Within r2SCAN+D3(BJ), Sb substituting for S (site 2 of 3) in Ta3MoS6Se2 (Imm2) (1 in 12) is found to have a density of states within about 0.4 eV of the Fermi level of 0.507 states/eV per atom.
A neutral In antisite on the Zr site (In_Zr) in Zr4Au3In (P4/mmm) (simulation box of 32 atoms) was studied in LDA, where its density of states within about 0.4 eV of the Fermi level equals 0.925 states/eV per atom.
Zr2PtPdAlGa (Amm2) was studied in HSE06, where its density of states within about 0.4 eV of the Fermi level equals 0.490 states/eV per atom.
Substitutional Ir on the Sr site (Ir_Sr) in cubic perovskite strontium ferrate(IV) (substituted fraction x = 1/8) was studied in PBEsol, where its density of states within about 0.4 eV of the Fermi level equals 0.376 states/eV per atom, its spin polarisation near the Fermi level equals -22.25 %, its net spin moment of the cell equals 26.32 μB and its largest spin moment on one atom equals 2.700 μB.
Within r2SCAN, substitutional Ca on the Sn site (Ca_Sn) in L12 Pt3Sn (Pm-3m) (substituted fraction x = 1/8) is found to have a density of states within about 0.4 eV of the Fermi level of 0.411 states/eV per atom.
Within r2SCAN, Hf3Zr2CN4 (C2/m) is found to have a density of states within about 0.4 eV of the Fermi level of 0.268 states/eV per atom.
HfCo4Ge6 (I-42m) was studied in HSE06, where its density of states within about 0.4 eV of the Fermi level equals 0.369 states/eV per atom.
rock-salt HfC (Fm-3m) was studied in r2SCAN+rVV10, where its density of states within about 0.4 eV of the Fermi level equals 0.128 states/eV per atom.
Within PBEsol, a neutral Y vacancy defect (v_Y) in YNi2Zn3 (P6/mmm) (simulation box of 36 atoms) is found to have a density of states within about 0.4 eV of the Fermi level of 0.581 states/eV per atom.
Mo substituting for Nb (15-fold site) in Nb4Cu3 (Cmmm) (1 in 16) was studied in PBEsol, where its density of states within about 0.4 eV of the Fermi level equals 0.877 states/eV per atom.
Within r2SCAN, Pt substituting for W in WB (C2/c) (1 in 14) is found to have a density of states within about 0.4 eV of the Fermi level of 0.354 states/eV per atom.
A neutral Mg-on-Al antisite in Mg3AlB8 (P6/mmm) (48-atom cell) was studied in LDA (VWN), where its density of states within about 0.4 eV of the Fermi level equals 0.204 states/eV per atom.
Substitutional Pt on the Pd site (Pt_Pd) (site 2 of 5) in ScNbPd14 (P4/mmm) (substituted fraction x = 1/28) was studied in SCAN+rVV10, where its density of states within about 0.4 eV of the Fermi level equals 0.943 states/eV per atom.
Within TASK, a neutral O interstitial in TiNbV (P4/nmm) (24-atom cell) is found to have a density of states within about 0.4 eV of the Fermi level of 1.165 states/eV per atom.
Within mTASK, Mg8Ag2In (Imm2) is found to have a density of states within about 0.4 eV of the Fermi level of 0.254 states/eV per atom.
La6Bi2AsTe3 (P-1) was studied in TM, where its density of states within about 0.4 eV of the Fermi level equals 0.452 states/eV per atom.
Within LDA, a neutral I vacancy defect (v_I) in Cs2NbCl4I2 (I4/mmm) (simulation box of 36 atoms) is found to have a density of states within about 0.4 eV of the Fermi level of 0.851 states/eV per atom.
Within revTPSS, Mg4CuSe5 (Immm) is found to have a density of states within about 0.4 eV of the Fermi level of 0.334 states/eV per atom.
Y substituting for Sr in SrIrZn2 (R3m) (1 in 8) was studied in r2SCAN, where its density of states within about 0.4 eV of the Fermi level equals 0.437 states/eV per atom.
Within OFR2, a neutral Ta antisite on the Ti site (Ta_Ti) in Ti2TaNbC4 (Pmmm) (simulation box of 32 atoms) is found to have a density of states within about 0.4 eV of the Fermi level of 0.289 states/eV per atom.
D03 Fe3Ge was studied in PBEsol, where its density of states within about 0.4 eV of the Fermi level equals 0.891 states/eV per atom, its spin polarisation near the Fermi level equals 1.65 % and its largest spin moment on one atom equals 2.566 μB. Experiment gives Fe3Ge (Pm-3m) an ordered moment of 2.2 μB (for Fe, magnetization and Mossbauer spectroscopy).
A neutral Sc vacancy defect (v_Sc) in ScMnGe (P31m) (simulation box of 27 atoms) was studied in r2SCAN, where its density of states within about 0.4 eV of the Fermi level equals 0.678 states/eV per atom, its spin polarisation near the Fermi level equals -28.81 %, its net spin moment of the cell equals 32.95 μB and its largest spin moment on one atom equals 3.924 μB.
Within PBEsol, Y4Ag2InGa (R-3m) is found to have a density of states within about 0.4 eV of the Fermi level of 0.793 states/eV per atom.
Within PBEsol, substitutional Ir on the Pt site (Ir_Pt) (site 2 of 3) in Fe2Pt5Ni3 (P4/mmm) (20% Ir-doped) is found to have a density of states within about 0.4 eV of the Fermi level of 1.258 states/eV per atom, a spin polarisation near the Fermi level of -11.00 %, a net spin moment of the cell of 6.742 μB and a largest spin moment on one atom of 2.861 μB.